Simulation summary

[harmonic transition-state theory on r2SCAN+rVV10//rev-vdW-DF2] the reaction Al(CH3)F* → Al(CH3)* + F* on Rh(100) (remark: the same calculation in rev-vdW-DF2 missed its lab check on barriers): log₁₀ of the forward rate constant k_f (s⁻¹) at 200 °C = 0.4, log₁₀ of the forward rate constant k_f (s⁻¹) at 300 °C = 2.7, log₁₀ of the forward rate constant k_f (s⁻¹) at 400 °C = 4.3, log10 k_b (s⁻¹ per site, unit coverages) at 300 °C = 9.8
[r2SCAN on r2SCAN+rVV10 geometries] bare θ-TaN(0001), ending in Ta, surface Ta atom (bonded to 3 N, and to C of the adsorbate; level with the adsorbate-free surface's top heavy atom) beside reacted HCOOH (split into CH2O (on Ta) and O (on Ta)), θ = 1.12 nm⁻² (remark: the surface is metastable, as it has a lower form; other products may be lower): Ta Bader charge (ground state) = 1.09 e, Bader charge on Ta in the core-hole state, including the charge of the hole = 0.40 e
[DFT-HSE06] wurtzite AlN [P6₃mc], As substituting for Al, net charge: -1, unpaired electrons: 1 (remark: from a small supercell, whose images affect the defect strongly): nearest-neighbor As–N distance (2 N atoms) = 1.94 angstrom, radial force constant k_r between As and each of its 2 nearest N neighbours = 9.9 eV/Å², d(As–N) for the 3rd nearest N atom = 2.46 angstrom, k_stretch(As–N) for the 3rd nearest N = 2.6 eV/Å², 4th shortest As–N interatomic distance = 2.57 angstrom, k_stretch(As–N) for the 4th nearest N = 0.9 eV/Å²
[r2SCAN + defect scattering theory] Al₃Zr [I4/mmm], defect pair of a N interstitial defect and a missing Al atom, vacancy on the 4d Al site, in a hole beside the vacant site, D023 structure (remark: not checked against measurements): isotropic average of the dilute-limit defect resistivity per at.% = 36.6 μΩ cm per at.%, residual resistivity increase per at.% of defects along [100], dilute limit = 28.0 μΩ cm per at.%, c-axis residual resistivity per atomic percent in the dilute limit = 54.0 μΩ cm per at.%
[TASK] interstitial Ga near the interface of amorphous Al2O3 on amorphous InGa3Zn2O8, 5.2 Å into the amorphous Al2O3 from interface 2, bonded to 4 O at charge +3, bonded to 1 O at charge +1 (remark: one site in one model; one charge is only metastable; the same calculation in HSE06 missed its lab check): +3/+2 CTL referenced to the VBM of amorphous InGa₃Zn₂O₈ = 2.73 eV
[HSE06 (relaxed in HSE06)] hydrogen interstitial defect in amorphous In-Sn-Zn oxide of metal composition In:Sn:Zn = 1:1:1, 150-atom cell, configuration 6 (remark: a learned potential made the glass; the activation energy is too high, to judge by measurements on In-Ga-Zn oxides): long-range E_m from the lowest-energy site in the +1 charge state = 1.49 eV
[DFT-HSE06] polar Pca2₁ phase of HfO₂ with 3.12 cat.% Mg and 6.25 cat.% Ta, fully relaxed, single Hf₂₉Ta₂MgO₆₄ SQS (remark: not checked against measurements): ⟨ε_∞⟩ = 4.44
[DFT-r2SCAN] Ni₂AuSn₄ [R3̄m]: a = 4.2382 angstrom, lattice constant c = 26.6009 angstrom; vs experiment: a = 4.226 Å (diffraction)
[RPBE//r2SCAN+rVV10] otherwise clean AlSb(110), reaction H* → H(g) (desorption of a radical) at a surface Al atom, a neighbouring Sb bears nothing, 1.61 nm² cell (remark: not checked against measurements): desorption energy = 1.77 eV
[PBEsol on HSE06 geometries] HfZrO₄ [Pc], defect pair of Si substituting for Hf and Ta substituting for Hf, polar orthorhombic phase, Hf and Zr in alternate (001) planes, charge 0, spin 1/2, about C1 symmetry, nucleus: Zr with 7 O at 2.06 to 2.26 Å, 3.35 Å from the atom with the most spin (remark: not checked against measurements; this charge is never the stable one; the sign means little, as η is near 1): quadrupole interaction constant eQV_zz/h for zirconium-91 = -20.3 MHz
[DFT-r2SCAN] P-4m2 phase of InAlP₂ with silicon substituted for 6.25% of its aluminum atoms (6.8×10²⁰ dopants per cm³), ordered alloy supercell, periodic charge-neutral doping, pristine r2SCAN lattice constants (remark: not checked against measurements; rough, as the carriers share unlike valleys): mean stress-free linear lattice strain = -0.123 %, Δc/c upon cell relaxation = 0.155 %, eigenstrain perpendicular to the c axis = -0.262 %, doping-induced linear strain coefficient β (ε = βN) = -1.81 Å3, calculated ΔE_g from dopant-induced strain only = -0.021 eV
[DFT-PBEsol] polar orthorhombic (Pca21) Hf₀.₅Zr₀.₅O₂ with Zn on 3.12% of the cation sites and compensating vacancies on 1.56% of the O sites, coherent with the (001) plane of the polar phase at +2% biaxial strain, in its own most stable orientation, one SQS supercell (Zr₁₆Hf₁₅ZnO₆₃) (remark: not checked against measurements): calculated band gap E_g (counting any defect levels) = 3.57 eV